Mn2CoPd in P4/mmm, (110) surface, 4.1 Å film by r²SCAN -> work function 4.4 eV
CrSiTe3, sheet by r²SCAN -> electron affinity 4.5 eV
NaCl by PBEsol -> volume 22 Å³/atom; vs experiment: volume 22.43 Å³/atom (diffraction)
half-Heusler TiFeSb by PBEsol -> calculated band gap 0.0 eV
ZnO, (100) film, thickness ≈ 11 Å by HSEsol -> ionization energy 6.7 eV
ordered Ta0.5Nb0.5Cr2C3 in Pmmm, No. 47 by PBEsol -> volume 9 Å³/atom
ordered Sn0.5Si0.25Ge0.25O2 in Immm, No. 71 by PBEsol (remark: doubtful: it includes the strain energy of another functional's geometry) -> energy of mixing from SnSiO4 and SnGeO4 in the Cmmm structure 2.781 meV/atom
LiNbS3 in R-3, No. 148, (11-20) slab, 9.2 Å thick layer by HSE06@PBE -> calculated smallest direct gap 1.828 eV
PdNiZn2 in Pmmm, No. 47, (1 1 0) slab, 4.3 Å thick layer by r²SCAN -> work function 4.5 eV
ScIn2GaO6 in R3, No. 146, aluminum atom occupying a gallium lattice site, 1/4 substitution by PBEsol -> substitution energy -2.8 eV
Co2AlPb2 in P-3m1, No. 164 by LDA -> lattice constant a 3.993 Å, lattice constant c 6.611 Å
Al3BN4 in Cmc21, No. 36, germanium atom occupying a boron lattice site, 1/8 substitution by MACE-MPA-0 (machine-learned potential) -> substitution energy 1.3 eV
In2AlP3 in P3m1, No. 156, zinc atom occupying an indium lattice site (site 1 of 2), 1/8 substitution by r²SCAN -> lattice constant a 4.029 Å, lattice constant c 9.958 Å, mean distance from the doped site to its 4 nearest neighbours 2.369 Å, change in volume per atom -2.287 %
HfZrO3S in Pmm2, No. 25, neutral hafnium on the zirconium site, pure-element reservoirs, 24-atom supercell by r²SCAN -> formation energy 0.0 eV
Na2AgSb in Cmcm, No. 63, germanium atom occupying an antimony lattice site, 25% Ge doping by PBE -> lattice constant a 9.313 Å, lattice constant b 7.793 Å, lattice constant c 5.761 Å, mean distance from the doped site to its 2 nearest neighbours 2.595 Å, change in volume per atom -2.849 %
Hf3S4Se2 in C2/m, sheet, 2 layers by PBE+D3(BJ) -> ionization energy 5.8 eV